Calculated properties

1. orthorhombic Mo5PtTa6 in Immm: r2SCAN shear modulus 107 GPa, Young's modulus 280 GPa
2. orthorhombic BInTi in Cmmm: r2SCAN volume per atom 15 Å3/atom
3. cubic Ba2O6TeZn in Fm-3m: DD-r²SCANH with spin-orbit coupling calculated bandgap 3.6 eV [experiment: Ba2O6TeZn (12-layer polytype, R-3m): band gap 3.52 eV (powder, UV-visible absorption)]
4. monoclinic CuO10V4 in C2/m, (001) surface: r2SCAN workfunction 5.2 eV